Computed values

| compound | symmetry | case | theory | result | measured |
|---|---|---|---|---|---|
| Ga2PAs | Pmn21 | on the lattice of In2PAs | HISS | calculated direct band gap 0.367 eV | GaP0.5As0.5 (alloy, F-43m): smallest direct gap 2.04 eV (polycrystal, 1e+17 carriers per cm³, 300 K, electroreflectance) |
| sulfuryl chloride | #43 | at p = 2 GPa | vdW-DF-cx | calculated direct band gap 3.304 eV | - |
| LiLa<sub>2</sub>AuO<sub>2</sub>Te<sub>2</sub> | #115 | fixed LiLa<sub>2</sub>AuO<sub>2</sub>Se<sub>2</sub> cell | HISS+SOC | calculated direct band gap 2.296 eV | - |
| GaAl<sub>3</sub>P<sub>3</sub>Sb | #25 | - | HSE06 | calculated direct band gap 1.499 eV | - |
| InBN<sub>2</sub> | #115 | at p = 1.5 GPa | GW (G0W0 from PBEsol) | calculated direct band gap 1.601 eV | - |
| SrGa2H6 | R3m | - | HSE06+D3(BJ) | calculated direct band gap 3.050 eV | - |
| MgCu<sub>2</sub>SiSeTe<sub>3</sub> | #8 | +2.25% isotropic strain within the (001) plane | BLYP | calculated direct band gap 0.268 eV | - |
| Au<sub>2</sub>HgSiSSe<sub>3</sub> | #8 | - | TPSS | calculated direct band gap 0.934 eV | - |
| vacancy-ordered double perovskite cesium tellurium chloride | - | - | HSE06 | calculated direct band gap 3.606 eV | - |
| Rb2AgInF6 | Fm-3m | - | HSE06 | calculated direct band gap 3.902 eV | - |
| BeCdZn<sub>2</sub>S<sub>4</sub> | #160 | - | PBEsol | calculated direct band gap 1.707 eV | - |
| Zr3GeO8 | I-42m | +2% biaxial strain in the (110) plane, other dimensions held | HSE12s | calculated direct band gap 6.122 eV | - |
| Zn5S3SeTe | R3m | +3% biaxial strain in the (10-10) plane | HSE06 | calculated direct band gap 0.741 eV; elastic strain energy 14.43 meV atom⁻¹; mean in-plane normal stress in the tension-positive convention 3.361 GPa | - |
| hafnium disulfide | #205 | - | TASK | calculated direct band gap 1.540 eV | - |
| SrPbTi<sub>2</sub>O<sub>6</sub> | #25 | - | LC-ωPBE | calculated direct band gap 8.550 eV | - |
| Rb<sub>2</sub>BaCd<sub>2</sub>O<sub>4</sub> | #12 | - | HSE06 | calculated direct band gap 2.740 eV | - |
| Li<sub>2</sub>YLuSeS<sub>3</sub> | #6 | - | r2SCAN | calculated direct band gap 2.273 eV | - |
| Cd<sub>2</sub>HgS<sub>2</sub>Te | #44 | +3% isotropic strain within the (010) plane | r2SCAN | calculated direct band gap 0.494 eV | - |
| barium telluride | #194 | at p = 1.5 GPa | HSE06 | calculated direct band gap 2.502 eV | - |
| InAl<sub>3</sub>P<sub>2</sub>As<sub>2</sub> | #115 | - | DD-RSH-CAM | calculated direct band gap 2.043 eV | - |
| zinc telluride | #181 | under +6.75% shear between [0001] and [1-100] | HSE06 | calculated direct band gap 1.236 eV; elastic strain energy 11.19 meV atom⁻¹; shear component of the stress tensor 2.021 GPa | unstrained ZnTe (sphalerite, F-43m): band gap 2.25 eV (at Γ) |
| GeSb<sub>4</sub>Se<sub>7</sub> | #164 | under +3% shear between [1-100] and [0001] | HSE06 | calculated direct band gap 0.365 eV | - |
| 2H-zinc sulphide | - | +1% isotropic strain within the (10-10) plane | vdW-DF-cx | calculated direct band gap 2.189 eV | unstrained ZnS (P63mc): band gap 3.87 eV |
| GeHfO4 | Cmmm | - | DD-PBE0 | calculated direct band gap 3.762 eV | - |
| strontium hexafluoroplumbate | #148 | fixed SrSnF<sub>6</sub> cell | r²SCAN0 | calculated direct band gap 7.616 eV | - |
| 2H-chromium disulfide | #194 | under +3.6% shear between [11-20] and [0001] | r2SCAN | calculated direct band gap 1.059 eV | - |
| calcite calcium carbonate | #167 | +2.25% isotropic strain within the (10-10) plane | MN12-SX | calculated direct band gap 7.225 eV | - |
| RbLiSO4 | F-43m | - | B1WC | calculated direct band gap 6.745 eV | - |
| Ba3In2O6 | I4/mmm | - | HSE06 | calculated direct band gap 2.839 eV | - |
| RbGeSbBr<sub>6</sub> | #149 | +2% uniaxial deformation along [0001], cell otherwise fixed | HSE06 | calculated direct band gap 3.452 eV | - |
| MgCdZnS<sub>3</sub> | #156 | -2.4% isotropic strain within the (0001) plane | PBEsol | calculated direct band gap 1.639 eV | - |
| MgLu2SiO6 | I4/m | - | r²SCAN+D3(BJ)-ATM | calculated direct band gap 4.565 eV | - |